Calculated properties

Q: What does rVV10+SOC give for CdSnSe2 (space group P-4m2)?
A: The volume is 33.9 Å³ per atom.

Task: estimate the DFT-LDA result for LaYSeS (space group R3m).
Answer: volume 23.1 Å³ per atom

Task: estimate the SevenNet-l3i5 (machine-learned potential) result for BiCoMgK3O6 (space group C2).
Answer: volume 14.3 Å³ per atom

Q: What does r2SCAN+rVV10 give for Ti2ZrS5Se (space group Cm)?
A: The volume is 21.1 Å³ per atom.

Q: What does DFT (PBEsol) give for Hg2ZnAu6Pt3 (space group Cmm2)?
A: The volume is 16.7 Å³ per atom.

Task: estimate the r2SCAN+SOC result for GaAlN2 (space group Cm).
Answer: volume 10.9 Å³ per atom

Task: estimate the r2SCAN meta-GGA result for Mg4Pd2SnGe (space group P-6m2).
Answer: volume 18.8 Å³ per atom

Task: estimate the r2SCAN meta-GGA result for InWO4 (space group C2/m).
Answer: volume 11.9 Å³ per atom

Task: estimate the HSE06 hybrid DFT result for infinite-layer CuSrO2 (space group P4/mmm) (-1.6% isotropic strain within the (001) plane).
Answer: volume 12.9 Å³ per atom

Q: What does BEEF-vdW give for MgSiSb2 (space group Cm)?
A: The volume is 31.4 Å³ per atom.

Q: What does r2SCAN+SOC give for TiLuN2 (space group R-3m)?
A: The volume is 11.1 Å³ per atom.

Task: estimate the r2SCAN+D3(BJ)-ATM result for Ga2ZnHf (space group C2/m).
Answer: volume 16.0 Å³ per atom

Q: What does HSE06 hybrid DFT give for AlYPAs (space group R3m)?
A: The volume is 26.8 Å³ per atom.

Q: What does PET-OMAD-S (machine-learned potential) give for InCuTe2 (space group Cm)?
A: The volume is 29.6 Å³ per atom.
When InCuTe2 (I-42d) is measured, the volume is 29.33 Å³/atom (diffraction).

Task: estimate the r2SCAN meta-GGA result for AuAgW10 (space group C2/m).
Answer: volume 16.1 Å³ per atom

Q: What does r2SCAN meta-GGA give for La2InGe (space group Amm2)?
A: The volume is 30.0 Å³ per atom.